Calculated properties

compound, symmetry, functional, remark, result, measured
Ir, -, r²SCAN+D4, -, volume 14 Å^3/atom, volume = 14.15 Å³/atom (diffraction)
cubic SrTiO3, -, optB86b-vdW, without LO-TO splitting, maximum zone-center phonon frequency (no LO-TO splitting) 531 1/cm, "highest zone-centre phonon = 546.1 cm⁻¹ (cubic perovskite, single crystal, 300 K, FTIR reflectivity)"
CsCl-type YCu, -, DFT (PBE), -, enthalpy of formation -0.3 eV atom⁻¹, formation enthalpy = -39 kJ/mol
In4Te3, No. 58, "r²SCAN+rVV10, corrected for spin-orbit coupling", -, enthalpy of formation -0.4 eV atom⁻¹, "formation enthalpy = -235.5 kJ/mol (powder, 298.15 K, bomb calorimetry of the reaction with Te to InTe)"
1T-ZrS2, P-3m1, r²SCAN+D4, the highest polar mode's, zone-centre transverse optical phonon frequency 328 1/cm, -
monoclinic GaTe, -, DFT (PBE), -, enthalpy of formation -0.4 eV atom⁻¹, "formation enthalpy = -78 kJ/mol (298 K, calorimetry)"
antifluorite Rb2O, -, B3LYP, -, cell parameter a 6.874 Å, a = 6.742 Å (cubic)
BN, No. 216, optB88-vdW, -, cell parameter a 3.626 Å, "a = 3.615 Å (zinc blende, high-pressure form)"
SrFe12O19, P63/mmc, HSE06 hybrid DFT, -, spin magnetic moment of Fe 4.00 μ_B; spin magnetic moment of O 0.39 μ_B, -
FeGe(OH)6, No. 1, r2SCAN meta-GGA, -, incompressibility 87 GPa, "FeGe(OH)6 (tetragonal stottite, P42/n): bulk modulus = 78.4 GPa (single crystal, 300 K, high-pressure single-crystal X-ray diffraction)"
gupeiite (Fe3Si), -, r²SCAN+rVV10, -, enthalpy of formation -0.2 eV atom⁻¹, formation enthalpy = -93.8 kJ/mol (298 K)
rutile FeF2, No. 136, r²SCAN0, -, computed VBM–CBM gap 4.7 eV, -
NdPO4, P21/c, B3LYP, -, high-frequency dielectric constant 3.13, -
La5Si3, I4/mcm, vdW-DF2, -, spin magnetic moment of La 0.00 μ_B, -
AgBiP2Se6, No. 148, HSE06+D3, -, volume 24 Å^3/atom, "volume = 25.30 Å³/atom (293 K, diffraction)"
LaB4, No. 127, "MACE-MPA-0 (a learned potential that was trained on PBE), at its own relaxed structure and not DFT's", -, enthalpy of formation -0.6 eV atom⁻¹, -
BaFeF4, No. 36, PBE+D3, -, spin magnetic moment of Fe 3.28 μ_B, "ordered moment = 4.1 μB (for Fe, 4.2 K)"
BaCu2GeS4, No. 152, BEEF-vdW, -, enthalpy of formation -0.8 eV atom⁻¹, -
magnetite (Fe3O4), No. 227, DFT (PBE), -, cell parameter a 8.387 Å, a = 8.39 Å (magnetite)
double perovskite Ba2YbTaO6, -, r²SCAN+D3, -, enthalpy of formation -3.4 eV atom⁻¹, -
C16 Zr2Ni, I4/mcm, DFT (PBE), -, longitudinal sound velocity 4.49 km s⁻¹; transverse sound velocity 1.65 km s⁻¹; Debye temperature TD 206 K, "longitudinal speed of sound = 4.3 km/s (tetragonal CuAl2-type, 300 K, ultrasonic sound velocity), transverse speed of sound = 1.801 km/s (tetragonal CuAl2-type, 300 K, ultrasonic sound velocity), Debye temperature = 221 K (calorimetric, ac calorimetry)"
Eu2ZnGe2OS6, No. 113, BEEF-vdW, -, spin magnetic moment of Eu 6.81 μ_B, -
Na2SiO3, No. 36, DFT-LDA, -, computed VBM–CBM gap 4.0 eV, -
La2Zr2O7 pyrochlore, -, r²SCANh, -, stiffness matrix element C33 289 GPa; stiffness matrix element C44 96.0 GPa; stiffness matrix element C66 96.0 GPa, -
LuNiC2, No. 38, r²SCAN0, -, cell parameter a 3.463 Å; lattice constant b 4.423 Å; c 5.935 Å, "a = 3.45, b = 4.479, c = 5.986 Å (295 K, powder X-ray diffraction, on the paper's own axes)"
γ′-Fe4N, No. 221, HSEsol, -, magnetization M 2.3 Bohr magnetons per atom, saturation moment per atom = 1.77 μB
layered perovskite La2Ti2O7, No. 4, HSE06 hybrid DFT, -, static k value 55, static permittivity = 50 (ceramic)
NaCaB5O6(OH)6·5H2O, No. 2, RPBE, -, volume 10 Å^3/atom, volume = 8.61 Å³/atom (diffraction)
NaVSi2O6 pyroxene, -, SCAN, -, spin magnetic moment of V 1.50 μ_B, -
pseudo-hollandite TlCr5Se8, -, revTPSS, -, magnetization M 0.2 Bohr magnetons per atom, -
rock-salt VO, Fm-3m, r²SCAN+D3, -, enthalpy of formation -2.2 eV atom⁻¹, "formation enthalpy = -432 kJ/mol (face-centred cubic, NaCl type, 298 K)"
tetragonal Na3SbS4, No. 114, rev-vdW-DF2, -, computed VBM–CBM gap 1.8 eV, -